First-principles data

* Ca2AlN4 (space group I4/mmm): r²SCAN+D3(BJ) cell volume per atom 12.3 Å³/atom
* Hf3N4 (hafnium(IV) nitride) (space group C2/m): mBEEF cell volume per atom 12.9 Å³/atom; vs expt.: Hf3N4 (I-43d): volume 10.75 Å³/atom (diffraction)
* Cd2Hg2ZnSe5 (space group Imm2): PET-OMat-S (machine-learned potential) cell volume per atom 28.9 Å³/atom
* TiNbWAl (space group P4mm), at 7.5 GPa: LDA cell volume per atom 15.1 Å³/atom
* Ti2PtAl3 (space group Cmmm): r²SCAN+SOC cell volume per atom 15.3 Å³/atom
* FeCoNi2 (space group P4/mmm): MEAM (force field) cell volume per atom 11.3 Å³/atom
* Ba2Bi3 (space group Immm), +1% biaxial strain in the (001) plane: MACE-MPA-0 (machine-learned potential) cell volume per atom 40.3 Å³/atom; vs expt.: unstrained Ba2Bi3 (Immm): volume 38.43 Å³/atom (293 K, diffraction)
* Fe3Pt3Sb2As (space group P-6): r2SCAN cell volume per atom 17.6 Å³/atom
* Ti3Mo (space group Imma): PBEsol cell volume per atom 15.8 Å³/atom
* BaAl2O4 (barium aluminate) (space group P6_322), -0.75% uniaxial strain along [1-100]: r²SCAN+rVV10 cell volume per atom 14.7 Å³/atom; vs expt.: unstrained BaAl2O4 (P6322): volume 14.88 Å³/atom (diffraction)
* LiIrS2 (space group P3m1): HSE06 cell volume per atom 17.1 Å³/atom
* YCo2P2 (space group Fmmm): r²SCAN+rVV10 cell volume per atom 13.6 Å³/atom
* InGa4P5 (space group Imm2): PBEsol cell volume per atom 21.1 Å³/atom
* HfWCu4 (space group F-43m): r2SCAN cell volume per atom 13.7 Å³/atom
* monoclinic Cu2SiS3, +2.4% uniaxial strain along [001]: HSE06 cell volume per atom 18.0 Å³/atom
* ordered Sc0.25Ga0.25Al0.5N (space group Cm), -2% uniaxial strain along [001]: SevenNet-l3i5+D3(BJ) (machine-learned potential) cell volume per atom 11.5 Å³/atom